monoclinic ordered In0.2Al0.8As0.4Sb0.6 in No. 8 (under uniaxial strain of +2% in the [010] direction) was studied in HSE06, where its distance from In to its farthest first-shell neighbor equals 2.797 Å and its average transverse strain equals -0.511 %. tetragonal LiBaAs in No. 129 was studied in SevenNet-l3i5 (machine-learned potential), where its V/N equals 27.1 Å^3/atom. Within PBEsol, monoclinic CdSnS in No. 11 (remark: doubtful: the cells may differ in a second way, such as a distortion that only some of them made, so their differences needn't come from the stated change) is found to have a V/N of 24.5 Å^3/atom. triclinic Ag2HPS4 in No. 1 was studied in r2SCAN (remark: without LO-TO splitting), where its highest Γ-point phonon frequency equals 2552 1/cm. Within r2SCAN, In3GaAlAs5 in Imm2 is found to have a formation energy per atom of -0.44 eV atom⁻¹. Within LDA, cubic perovskite barium ruthenate (remark: without LO-TO splitting) is found to have a highest Γ-point phonon frequency of 554 1/cm. Experiment gives BaRuO3 (9-layer polytype, R-3m) a highest zone-centre phonon of 625 cm⁻¹ (single crystal, 300 K, Raman scattering). Within r2SCAN+D3(BJ), monoclinic HfTeSe in No. 12 (biaxial ε_∥ = +0.75%, (100) plane) is found to have a distance from Te to its farthest first-shell neighbor of 2.896 Å and a relative change in the (100) interplanar spacing of -0.350 %. Within HSE06, chalcopyrite AIS in No. 122 (biaxial ε_∥ = -4.5%, (001) plane) is found to have a calculated lowest direct bandgap of 1.461 eV. As measured, unstrained AgInS2 (chalcopyrite, I-42d) has a band gap of 1.87 eV (300 K). tetragonal HfNbRuZn in No. 139 ([001]–[110] shear strain: +2.25%) was studied in r2SCAN, where its wavenumber of the lowest-lying optical phonon at the Brillouin zone centre (negative if imaginary) equals 97.30 1/cm. Within PBEsol, ZnSe in R3m (+2% biaxial strain in the (0001) plane, other dimensions held) is found to have a strain energy E_s of 8.262 meV per atom and a mean biaxial stress (tension positive) of 2.833 GPa. BaAuP in I41md was studied in PBEsol, where its formation energy per atom equals -0.90 eV atom⁻¹. tetragonal Ag4CuAu3Sb4 in No. 121 was studied in PET-MAD-S 1.6 (machine-learned potential), where its bulk modulus K equals 73 GPa. trigonal HfPt2S2Se4 in No. 156 was studied in rVV10, where its formation energy per atom equals -0.74 eV atom⁻¹. rhombohedral In4GaN2Sb3 in No. 160 was studied in PBEsol (remark: without LO-TO splitting), where its highest Γ-point phonon frequency equals 550 1/cm. ε-indium monoselenide was studied in r2SCAN+D3(BJ), where its V/N equals 29.6 Å^3/atom. Within r2SCAN, Li2YO6I in R-3 (at 12 GPa) is found to have a ΔV/V_0 of -8.337 %. Within HSE06, Al7As3Sb4 in R3m is found to have a calculated E_g of 1.15 eV. Within HSE06, tetragonal ScMgAu2 in No. 123 is found to have a formation energy per atom of -0.74 eV atom⁻¹. monoclinic ordered Cu2Al0.5Ga0.5S3 in No. 8 (biaxial ε_∥ = +2.4%, (001) plane) was studied in HSE06, where its N(E) within ~0.4 eV of E_F equals 0.380 states/eV per atom, its strain energy E_s equals 8.653 meV per atom and its mean biaxial stress (tension positive) equals 3.008 GPa. SrTiF6 in R-3m (-2.25% biaxial strain in the (0001) plane) was studied in PBEsol, where its wavenumber of the lowest-lying optical phonon at the Brillouin zone centre (negative if imaginary) equals -57.47 1/cm, its direction-averaged optical dielectric constant equals 2.723, its mean long-wavelength refractive index equals 1.650 and its birefringence Δn (n_e − n_o) equals 0.038. Within HISS, orthorhombic Sc2AgCu in No. 63 is found to have a V/N of 18.9 Å^3/atom. Within PBEsol, hexagonal KGaC in No. 194 (remark: doubtful: differences from other cells or methods may come from unequal k-meshes, smearings or other settings) is found to have a frequency of the highest optical mode at Γ in the computed cell of 669.6 1/cm. Sc3Ru3Ge2Si in P-62m was studied in PBEsol, where its c33 equals 215.8 GPa, its c44 equals 118.6 GPa, its VRH Poisson's ratio equals 0.254, its isotropic aggregate V_P equals 6.348 km s⁻¹, its polycrystalline transverse sound velocity equals 3.647 km s⁻¹ and its θ_D from elastic constants equals 484.3 K. tetragonal TiRhAg2 in No. 139 (4.5 GPa) was studied in r2SCAN-L, where its N(E) within ~0.2 eV of E_F equals 0.445 states/eV per atom and its avg. Fermi velocity v_F equals 3.872 10⁵ m/s. tetragonal Ta5Rh2 in No. 139 was studied in SevenNet-0 (machine-learned potential) (remark: without LO-TO splitting), where its highest Γ-point phonon frequency equals 204 1/cm. Within r2SCAN, trigonal AlBP2 in No. 156 (under uniaxial strain of -1% in the [11-20] direction) is found to have a unit-cell edge length a of 3.506 Å, a unit-cell parameter c of 5.994 Å, a D_calc of 2.612 g cm⁻³, an avg. NN distance r_NN of 2.083 Å, a minimum first-shell distance around Al of 2.256 Å and a distance from Al to its farthest first-shell neighbor of 2.374 Å. Within r2SCAN, orthorhombic KNbS3 in No. 38 (remark: doubtful: it relaxed to a cell whose proportions differ from the given one's by over 8%) is found to have a calculated E_g of 0.95 eV. Within LDA, tetragonal Mg4PdTl in No. 97 (remark: doubtful: it includes the strain energy of another functional's geometry) is found to have a formation energy per atom of -0.25 eV atom⁻¹. orthorhombic CaLaNiCu in No. 38 was studied in r2SCAN, where its V/N equals 23.2 Å^3/atom. orthorhombic Ti3Te in No. 63 was studied in r2SCAN, where its N(E) within ~0.2 eV of E_F equals 0.804 states/eV per atom. tetragonal YPt2NiB in No. 123 was studied in optB88-vdW (remark: without LO-TO splitting), where its highest Γ-point phonon frequency equals 498 1/cm. rhombohedral Be3ZnS2Se2 in No. 160 was studied in TM, where its hole eff. mass (directional harmonic avg.) equals 0.457 m0.